DFT results

Task: estimate the DFT-PBEsol result for Cd2HgSeTe2 [Cmc21].
Answer: cell volume per atom 32.2 A^3/atom

Q: What does PET-OMat-S (machine-learned potential) give for Co2Pd3Ni4 [C2/m]?
A: The cell volume per atom is 12.4 A^3/atom.

Q: What does DFT (r2SCAN) give for HfZr7Fe2Ni2As4 [Cm]?
A: The cell volume per atom is 17.6 A^3/atom.

Q: What does DFT-PBEsol give for Cu4CrFeSn2S8 [I-4m2]?
A: The cell volume per atom is 19.4 A^3/atom.

Q: What does MACE-MPA-0+D3(BJ) (machine-learned potential) give for RbCdInI4Br2 [C2]?
A: The cell volume per atom is 40.5 A^3/atom.

Q: What does DFT (r2SCAN) give for NaMg2AlSe2S2 [Fmm2]?
A: The cell volume per atom is 24.4 A^3/atom.

Q: What does hybrid DFT (HSE06) give for Rb2MgHF3 [Immm]?
A: The cell volume per atom is 16.6 A^3/atom.

Task: estimate the DFT (r2SCAN) result for SnGe3Se3Te [Cm].
Answer: cell volume per atom 26.0 A^3/atom

Q: What does vdW-DF2 give for AlGaS3 [Cc]?
A: The cell volume per atom is 26.0 A^3/atom.

Q: What does DFT-PBEsol give for Hf3Rh4Ni [P4/mmm]?
A: The cell volume per atom is 15.6 A^3/atom.

Q: What does PET-OMat-S (machine-learned potential) give for Sr3Ir2Ga4 [C2/m]?
A: The cell volume per atom is 24.2 A^3/atom.

Task: estimate the DFT (r2SCAN) result for AuCu2Zn [Pmm2].
Answer: cell volume per atom 13.5 A^3/atom

Task: estimate the DFT (r2SCAN) result for CsRb2Ag3Sb2 [R-3m].
Answer: cell volume per atom 34.9 A^3/atom

Task: estimate the DFT-PBEsol result for Cd4AsSe2I [I-42m].
Answer: cell volume per atom 30.3 A^3/atom

Task: estimate the PET-OMAD-S (machine-learned potential) result for Rb3LaCl6 [C2/m].
Answer: cell volume per atom 36.2 A^3/atom

Q: What does DFT (r2SCAN) give for Sr2MnBiO6 [C2/m]?
A: The cell volume per atom is 13.2 A^3/atom.

Task: estimate the DFT-PBEsol result for Ba2Sr2Au4AsP3 [C2] (remark: doubtful: it relaxed to a cell whose proportions differ from the given one's by over 8%).
Answer: cell volume per atom 24.1 A^3/atom

Q: What does DFT (r2SCAN) give for ZnInAsSe [R3m]?
A: The cell volume per atom is 25.8 A^3/atom.

Q: What does r2SCAN+rVV10+SOC give for BaTl2S2 [R-3m]?
A: The cell volume per atom is 30.6 A^3/atom.

Task: estimate the r2SCAN+rVV10 result for La3Pt2NiSn3 [P-62m].
Answer: cell volume per atom 23.1 A^3/atom

Task: estimate the PET-OMat-S (machine-learned potential) result for CrMnFeNi5 [Immm].
Answer: cell volume per atom 11.4 A^3/atom

Q: What does DFT (r2SCAN) give for LuAuSi [P-6m2]?
A: The cell volume per atom is 19.0 A^3/atom.
Experiment gives it a volume of 18.79 Å³/atom (diffraction).

Task: estimate the DFT-PBEsol result for NbMoPt4 [Pmmm].
Answer: cell volume per atom 15.2 A^3/atom

Task: estimate the DFT-PBEsol result for Mg2TiSiN4 [Pmn21].
Answer: cell volume per atom 11.5 A^3/atom